Hg3ZnS2Se2 (Cmm2) / DFT-r2SCAN (remark: doubtful: the gap is so narrow that the bands may be crossed or inverted) / calculated minimum vertical band gap 0.119 eV
cubic spinel zinc gallate / DFT-HSE06 / calculated E_gap 4.40 eV
GaRh2B2 (I4/mmm, no. 139) / PBEsol+DMFT / maximum PM-phase persistent d-shell moment 0.052 Bohr magnetons / largest instantaneous d-shell magnetic moment 1.229 Bohr magnetons / mass enhancement m*/m 1.067
RhMo2Nb2Ta (I4mm, no. 107), under an applied pressure of 12 GPa / DFT-r2SCAN / (V − V0)/V0 -4.637 %
AlBAsSb (Pmm2, no. 25) / DFT-r2SCAN / lowest zone-center optical phonon frequency (negative if imaginary) 88.12 cm-1 / directionally averaged lattice thermal conductivity κL at 300 K 50.77 W/m-K / direction-averaged lattice contribution to the thermal conductivity at 300 K with every element isotopically pure 52.95 W/m-K
barium disilicide (BaSi2) (P6/mmm, no. 191) / PBEsol+U / DOS within ~0.2 eV of EF 0.583 states/eV per atom / mean Fermi velocity ⟨vF⟩ 5.671 10⁵ m/s
MgHgTe2 (I-42d) / DFT-PBEsol / θD from the mean sound velocity 151.1 K
TiRe2Mo (Fm-3m) / DFT-PBEsol / ρ(300 K) 13.1 μΩ·cm
lithium niobate (LiNbO3) (P4mm, no. 99) / DFT-PBEsol (remark: without LO-TO splitting) / highest optical phonon frequency at Γ 747 cm-1 [measured: LiNbO3 (R-3): highest zone-centre phonon 738 cm⁻¹ (powder, Raman scattering)]
ruthenium dioxide (RuO2) (P42/mnm, no. 136), -1.5% (110) biaxial strain / rSCAN / calculated E_gap 0.00 eV [measured: unstrained RuO2 (rutile, P42/mnm): band gap 0 eV (metallic, no gap)]
Ge2HfO4 (P42/mbc, no. 135) / N12 (remark: doubtful) / reciprocal of the direction-averaged inverse hole effective mass 1.779 m0
AlKS2 (P-4m2, no. 115) / r2SCAN+D3(BJ) / calculated minimum vertical band gap 2.706 eV
Mg2Pt4Pd2B (I4/mmm) / DFT-PBEsol / incompressibility 192 GPa
ordered Mg0.25Zn0.75S (Amm2, no. 38) / DFT-PBEsol / lowest zone-center optical phonon frequency (negative if imaginary) 31.59 cm-1 / directionally averaged lattice thermal conductivity κL at 300 K 9.376 W/m-K / direction-averaged lattice contribution to the thermal conductivity at 300 K with every element isotopically pure 9.668 W/m-K
Al3Au2 (P-3m1, no. 164) / DFT (LDA) / DOS within ~0.2 eV of EF 0.279 states/eV per atom / stiffness matrix element C11 175.6 GPa / stiffness matrix element C12 127.5 GPa / stiffness matrix element C13 80.79 GPa / stiffness matrix element C33 149.9 GPa / stiffness matrix element C44 21.26 GPa
V5NbC2N4 (Amm2), on the lattice of Ta5NbC2N4 / r2SCAN+SOC / DOS within ~0.4 eV of EF 0.402 states/eV per atom
LaBiAl2O6 (R3), +3% biaxial strain in the (0001) plane, other dimensions held / MACE-MPA-0 (machine-learned potential) / energy difference ΔE with respect to the unstrained lattice 25.35 meV/atom / average of the two in-plane principal stresses (tension taken as positive) 11.17 GPa
CdBeZn2S4 (P3m1), +2.25% shear strain between [1-100] and [0001] / MACE-MPA-0 (machine-learned potential) / energy difference ΔE with respect to the unstrained lattice 0.747 meV/atom / shear stress 0.523 GPa
Al2In3NP4 (Imm2, no. 44) / GFN1-xTB (tight binding) / incompressibility 68 GPa
Pt2Mo (Immm, no. 71), +0.8% (100) biaxial strain / DFT-r2SCAN / mean atomic volume 15.3 Å³/atom [measured: unstrained Pt2Mo (Immm): volume 15.06 Å³/atom (diffraction)]
rock-salt BaO (Fm-3m) / DFT-r2SCAN / mean atomic volume 21.3 Å³/atom
Ag2Au (C2/m, no. 12), -2.25% (001) biaxial strain / CHGNet 0.3.0 (machine-learned potential) / energy difference ΔE with respect to the unstrained lattice 4.560 meV/atom / average of the two in-plane principal stresses (tension taken as positive) -1.934 GPa
zinc-blende cadmium telluride / evGW0@r2SCAN / calculated E_gap 1.64 eV [measured: band gap 1.45 eV (bulk)]
Hf3TaCN3 (Pmmm) / r2SCAN+SOC / calculated E_gap 0.00 eV
NbCs2O3F (I4mm, no. 107), keeping the Rb2NbO3F lattice / HSEsol / calculated minimum vertical band gap 3.842 eV
ordered Sr0.5Ca0.5Se2 (P2/c, no. 13) / SCAN+rVV10 / electron band mass 0.49 m0
Zn2GaSbSO5 (P1, no. 1) / DFT (LDA) / calculated E_gap 0.50 eV
Ga3PdPt2Mg3 (P-62m, no. 189) / AM05 (remark: doubtful) / DOS within ~0.2 eV of EF 0.297 states/eV per atom
ScRhCu2 (P4/mmm) / DFT-r2SCAN / ρλ product along [001] 30.59 10⁻¹⁶ Ω m²
Ga2InB2Sb5 (R3m, no. 160) / r2SCAN+D3(BJ) (remark: doubtful: it includes the strain energy of another functional's geometry) / heat of formation 0.22 eV/atom
IrKS2 (P-3m1, no. 164) / DFT-PBEsol / mean atomic volume 19.9 Å³/atom
β-cristobalite-type germanium dioxide (I-42d, no. 122), uniaxial [001] strain of -1.2% / r2SCAN-L / energy difference ΔE with respect to the unstrained lattice 0.180 meV/atom / longitudinal stress in uniaxial tension (+) or compression (−) -0.319 GPa